Q: What does r2SCAN+rVV10 give for CaBiO2Cl (Cmcm, orthorhombic)?
A: The ΔEf is -2.27 eV/atom.

Task: estimate the r2SCAN meta-GGA result for BiTa3O9 (P-3m1, trigonal).
Answer: mean atomic volume 14.2 Å^3/atom

Q: What does r2SCAN+rVV10 give for a Be5Sb2Te4(101) slab (I4_1/amd, tetragonal)?
A: The E_surf is 0.65 J m⁻².

Q: What does r2SCAN+rVV10 give for NaBiO3 (R-3c, rhombohedral) (ISPIN = 1)?
A: The ΔEf is -1.31 eV/atom.

Q: What does r2SCAN meta-GGA give for Sr3LaAl2Ta2O12 (Pn-3m, cubic)?
A: The ΔEf is -3.33 eV/atom.

Experimentally, LiNO3 (R-3c) has a density of 2.38 g/cm³ (298 K).
Task: estimate the r2SCAN+rVV10 result for LiNO3 (P4_332, cubic).
Answer: ρ_calc 1.40 g/cm3, energy relative to competing phases 74 meV/atom and cohesion energy 4.00 eV/atom

Task: estimate the r2SCAN+rVV10 result for Nb3Sb2Te5 (I-43m, cubic).
Answer: shear modulus μ 73 GPa and E 176 GPa

Q: What does r2SCAN+U give for Li2PbW3O12 (P2/c)?
A: The shear modulus μ is 47 GPa and the E is 122 GPa.

Q: What does r2SCAN+rVV10 give for RhIrSnTe (Pmn2_1, orthorhombic)?
A: The shear modulus μ is 53 GPa and the E is 143 GPa.

Task: estimate the r2SCAN meta-GGA result for a LaNbNi2Si2(10-12) slab (P-6m2, hexagonal) (ISPIN = 1).
Answer: E_surf 1.75 J m⁻²

Q: What does HSE06 hybrid DFT give for InTaO3 (C2/m, monoclinic)?
A: The calculated VBM–CBM gap is 2.42 eV.

Task: estimate the r2SCAN meta-GGA result for a Tm3Ru(010) slab (Pnma, orthorhombic).
Answer: work function Φ 2.71 eV

Task: estimate the r2SCAN meta-GGA result for NaCu5 (P6/mmm, hexagonal).
Answer: area-averaged γ of the equilibrium crystal shape (ECS) 1.26 J m⁻², percentage area of the main crystallographic form in the equilibrium habit 29 %, flatness of the Wulff construction 1, elongation of the equilibrium morphology 1.19, sphericity of the equilibrium crystal shape 0.96 and energy of formation for a particle 5 nanometres in size 0.232 eV/atom

Q: What does r2SCAN+rVV10 give for KPtGa4Ge2 (R-3m, rhombohedral)?
A: The ΔEf is -0.31 eV/atom.

Q: What does r2SCAN meta-GGA give for Re3MnGa2Al2Si4 (P4mm)?
A: The calculated VBM–CBM gap is 0.32 eV.

When CuSiO3 (R-3) is measured, the volume is 15.50 Å³/atom (diffraction).
Task: estimate the r2SCAN+U+rVV10 result for CuSiO3 (P6_3/m, hexagonal).
Answer: mean atomic volume 13.1 Å^3/atom

Q: What does r2SCAN+U give for Li3MnScTiO6 (C2, monoclinic)?
A: The compression modulus is 114 GPa.

Q: What does r2SCAN meta-GGA give for Mn3Pt (P-4m2, tetragonal)?
A: The ΔEf is -0.47 eV/atom.

Q: What does the study of doping limits (r2SCAN+rVV10, against HSE06's band edges) give for SrBe2P2 (P-3m1, trigonal)?
A: The p-type dopability limit above the valence band edge is -0.66 eV and the n-type doping limit (E_CBM − EF) is -0.22 eV.

Task: estimate the r2SCAN, against HSE06's band edges result for interstitial H (H(i)) in ZnWN2 (P6_3/mmc, hexagonal).
Answer: H⁺ interstitial formation energy at the valence band edge 2.31 eV

Q: What does r2SCAN meta-GGA give for CuMgSi2O6 (P2_1/c, monoclinic)?
A: The ρ_calc is 3.75 g/cm3, the energy relative to competing phases is 23 meV/atom and the cohesion energy is 5.77 eV/atom.

Experiment gives RuB2 (Pmmn) a bulk modulus of 281 GPa (X-ray diffraction under pressure).
Q: What does r2SCAN meta-GGA give for ReB2-type RuB2 (P63/mmc)?
A: The compression modulus is 312 GPa.

Q: What does r2SCAN+rVV10 give for CuGe6Te7 (R3, rhombohedral)?
A: The ΔEf is -0.02 eV/atom.

Q: What does r2SCAN+rVV10 give for Pd4InAl (Pmc21)?
A: The ρ_calc is 10.27 g/cm3, the energy relative to competing phases is 17 meV/atom, the cohesion energy is 4.71 eV/atom and the D(EF) is 0.39 per eV per atom.

Task: estimate the r2SCAN meta-GGA result for ThFe3Co2 (P6/mmm, hexagonal).
Answer: shear modulus μ 45 GPa and E 122 GPa

Task: estimate the r2SCAN meta-GGA result for Ti6AlC4 (Cmcm, orthorhombic).
Answer: mean atomic volume 12.1 Å^3/atom

Q: What does r2SCAN+U give for K3ZnW2O9 (P2_1/c, monoclinic)?
A: The compression modulus is 28 GPa.

Task: estimate the DFT (PBEsol) result for ZrPt5Al (P4/mmm, tetragonal).
Answer: mean atomic volume 16.0 Å^3/atom

Q: What does HSE06 hybrid DFT give for YMo3O6 (P-1, triclinic)?
A: The calculated VBM–CBM gap is 0.00 eV.

Task: estimate the r2SCAN+U+rVV10 result for Cu(HSO4)2 (P-1).
Answer: ΔEf -1.28 eV/atom

Task: estimate the HSE06 hybrid DFT result for Rb4PbSnGe2 (I-4, tetragonal).
Answer: calculated Eg (direct) 1.41 eV and calculated Eg (with SOC) 1.20 eV

Task: estimate the r2SCAN meta-GGA result for MgIrO4 (P2_1/c, monoclinic).
Answer: elongation of the equilibrium morphology 1.5, flatness of the Wulff construction 1.02, percentage area of the main crystallographic form in the equilibrium habit 55 %, area-averaged γ of the equilibrium crystal shape (ECS) 1.22 J m⁻², energy of formation for a particle 5 nanometres in size -1.344 eV/atom and sphericity of the equilibrium crystal shape 0.88